Compound & Symmetry & System & experiment & Functional & Remark & v$_{L}$ (polycrystal) [km s⁻¹] & Shear sound speed (polycrystalline) [km s⁻¹] & Θ$_{D}$ (elastic) [K] \\
\hline
cubic Fe (iron) & Fm$\bar{3}$m, No. 225 & - & Fe (Im-3m): longitudinal speed of sound = 5960 m/s (298 K, Armco iron), Debye temperature = 457 K (calorimetric, from low-temperature heat capacity); Fe (phase not stated): transverse speed of sound = 3240 m/s, or 3.24 km/s (Armco iron (commercially pure)) & PET-OMat-S (machine-learned potential) & - & 5.189 & 3.335 & 500.8 \\
V3In2N & P4132 & - & - & PET-OMat-S (machine-learned potential) & - & 5.596 & 2.910 & 400.8 \\
As & Pm-3m & - & As (rhombohedral, R-3m): Debye temperature = 285 K (mean value) & r2SCAN+rVV10 & - & 4.820 & 2.665 & 327.5 \\
YP & Fm-3m & - & - & CHGNet 0.3.0 (machine-learned potential) & - & 5.276 & 2.362 & 279.5 \\
cubic LiIn$_{3}$ & Pm$\bar{3}$m, No. 221 & lattice parameters set to YIn$_{3}$ values & - & PET-OMAD-S (machine-learned potential) & - & 2.723 & 1.324 & 154.0 \\
cubic chromium mononitride & - & - & - & r2SCAN+rVV10 & not the ground state; doubtful & 9.199 & 5.602 & 882.8 \\
L12 VPd$_{3}$ & - & - & VPd3 (I4/mmm): longitudinal speed of sound = 5.137 km/s (polycrystal, ultrasonic), transverse speed of sound = 2.664 km/s (polycrystal, ultrasonic) & GGA-PBEsol & - & 5.609 & 2.996 & 412.2 \\
Ga4SbAs3 & P-43m & on the lattice of In4SbAs3 & - & r²SCAN & - & 3.607 & 2.542 & 263.7 \\
zinc-blende AlAs & F-43m & - & longitudinal speed of sound = 5.7 km/s (approximate, derived from GaAs/AlAs superlattice line frequencies with elastic model, along growth axis, Raman folded acoustic phonons), Debye temperature = 417 K (cubic, 300 K) & GGA-PBEsol & - & 5.814 & 3.263 & 380.3 \\
hcp nickel & P6$_{3}$/mmc, No. 194 & - & Ni (Fm-3m): longitudinal speed of sound = 5480 m/s, transverse speed of sound = 2.96 km/s (polycrystal, 293 K), Debye temperature = 440 K (calorimetric) & GGA-PBE & - & 5.789 & 2.948 & 443.5 \\
cubic SrZrO3 & Pm-3m & - & - & SevenNet-l3i5 (machine-learned potential) & - & 7.263 & 4.107 & 554.1 \\
cubic ZrCoAs & F$\bar{4}$3m, No. 216 & - & - & MACE-MPA-0 (machine-learned potential) & - & 6.413 & 3.393 & 442.6 \\